Calculated properties

PBEsol gives a neutral N-site vacancy (V_N) (next to 2 Nb and 4 W) in Nb2WCN2 in Amm2 (30-atom simulation cell, with respect to the elemental phases) an E_f of 3.9 eV.

r2SCAN gives In3Al3As5P in Cm a direction-averaged hole mass mh (harmonic mean) of 0.236 m_0 and a ΔE_mix vs. Cm InAlAs2 and Cm InAlP2 of 2.965 meV/atom.

PW91 predicts that a (100)-oriented surface of LaNi2Ge2 in I4/mmm (film thickness 6.2 Å) (remark: doubtful: it includes the strain energy of another functional's geometry) has a surface energy per unit area of 1.4 J/m².

PBEsol gives an Ag-for-Cu substitution (Ag_Cu) in chalcopyrite CuGaSe2 in I-42d (1 out of 8) a ΔE_sub of 0.3 eV.

PBEsol predicts that a Br-for-Se substitution (Br_Se) in ordered SnS1.5Se0.5 in Imm2 (1 out of 4) has a ΔE_sub of -0.5 eV.

r2SCAN predicts that a neutral Na-site vacancy (V_Na) in antiperovskite Na3OCl (supercell of 35 atoms) has a net magnetic moment of the simulation cell (spin only) of 1 Bohr magnetons and a max. atomic spin moment ms of 0.349 Bohr magnetons.

RPBE predicts that Pt4InSb in C2/m has a N(E) within ~0.2 eV of EF of 0.393 states/eV per atom.

PBE gives a (110)-oriented surface of L10 AuCu in P4/mmm (film thickness 8.0 Å) a workfunction of 4.9 eV.

WC predicts that a Sb-for-Ge substitution (Sb_Ge) in ordered WGe0.5Si1.5 in P2/m (1 out of 4) (remark: doubtful: it includes the strain energy of another functional's geometry) has a ΔE_sub of 1.7 eV.

PBE+D3(BJ) gives a two-dimensional crystal of Bi2Te3-type In2Te3 (1 ML) a mean nearest-neighbor separation of 2.930 Å, a distance between the outermost atomic planes of 7.059 Å and a lattice parameter along the a axis of 4.208 Å.

PET-OMat-S (machine-learned potential) predicts that Mg3ZnO4 in Pm-3m has a volume per atom of 10 Å3/atom.

PBEsol predicts that AlInPAs in Pm has a formation energy from the elements of -0.3 eV/atom.

PBE gives LaRu2Si2 in I4/mmm a N(E) within ~0.4 eV of EF of 0.480 states/eV per atom.

PBEsol gives ordered Ga0.5Al0.5As in Cm a calculated Eg^dir of 0.948 eV.

PBE gives ordered LiIn0.25Ga0.75Se2 in R3m a formation energy from the elements of -0.8 eV/atom.

PBEsol predicts that CoAl in P213 has a lattice parameter along the a axis of 4.545 Å.

PBEsol predicts that a (001)-oriented surface of rock-salt HfN (film thickness 13.6 Å) (remark: doubtful: it includes the strain energy of another functional's geometry) has a surface energy per unit area of 1.7 J/m².

PW91 gives a two-dimensional crystal of PdNb2Se5S a N(E) within ~0.4 eV of EF of 0.207 states/eV per atom.

PBEsol gives a (110)-oriented surface of Li2AuSn in F-43m (film thickness 6.8 Å) a surface energy per unit area of 0.8 J/m².

PET-OMat-S (machine-learned potential) gives a Pb-for-In substitution (Pb_In) (site 2 of 3) in ordered In0.6Ga0.2Al0.2Sb in R3m (1 out of 12) a ΔE_sub of 0.7 eV.

GFN1-xTB (tight binding) gives a neutral Al-site vacancy (V_Al) in AlB3P2As2 in R3m (supercell of 32 atoms) a calculated energy separation between the highest filled and lowest empty states of 0.000 eV.

r2SCAN+rVV10 predicts that a Sb-for-Ge substitution (Sb_Ge) in argutite (GeO2) (1 out of 8) has a calculated largest gap near EF of 1.391 eV and a calculated energy separation between the highest filled and lowest empty states of 0.000 eV. When undoped GeO2 (rutile, P42/mnm) is measured, the band gap is 4.68 eV (10 K, optical absorption).

PBE gives a (100)-oriented surface of Co2HfSi2 in I4/mmm (film thickness 5.5 Å) a N(E) within ~0.2 eV of EF of 0.997 states/eV per atom.

r2SCAN gives a Zn-for-Pd substitution (Zn_Pd) (site 1 of 2) in Pd3Ni4Ge4Si in Fmm2 (1 out of 6) a N(E) within ~0.4 eV of EF of 0.436 states/eV per atom.

PBEsol predicts that orthorhombic LiMgN has a lattice parameter along the a axis of 7.155 Å, a b lattice parameter of 3.480 Å, a unit-cell parameter c of 4.990 Å, a ρ of 2.419 g/cm^3, a mean nearest-neighbor separation of 2.102 Å and a min. internuclear distance of 2.094 Å. Measurements on it find a = 7.159, b = 3.507, c = 5.014 Å (powder, on the paper's own axes). Measurements on LiMgN (antifluorite type) find a density of 2.41 g/cm³.

r2SCAN+D3(BJ) gives a two-dimensional crystal of monoclinic GeP in C2/m (2 monolayers) a mean nearest-neighbor separation of 2.335 Å, a distance between the outermost atomic planes of 11.54 Å and a mean layer spacing of 6.659 Å.

PBE+D3(BJ) gives Cd substituting for Al in AlB2N3 in I-4m2 (1 in 5) (remark: doubtful: it includes the strain energy of another functional's geometry) a ΔE_sub of 6.6 eV.

PBE gives a (0001)-oriented surface of Zr3N2 in R-3c (film thickness 5.2 Å) a surface energy per unit area of 2.4 J/m².

PBE predicts that a (11-20)-oriented surface of ordered Ga0.5Al0.5P0.5Sb0.5 in R3m (film thickness 8.2 Å) has a CBM depth below vacuum of 4.1 eV.

r2SCAN predicts that ordered Mg0.25Zn0.75S0.75Se0.25 in Pm (remark: doubtful) has a direction-averaged hole mass mh (harmonic mean) of 0.443 m_0.

HSE03 gives a sheet of ZrSn2S6 a CBM depth below vacuum of 5.5 eV.

PBE gives an Y-for-Sr substitution (Y_Sr) in KSrVO4 in Pnma (1 out of 4) a lattice parameter along the a axis of 7.514 Å, a b lattice parameter of 5.946 Å, a unit-cell parameter c of 9.949 Å, an average bond length at the dopant site (7 nearest neighbors) of 2.473 Å and a ΔV/V (per-atom volumes) of -1.363 %.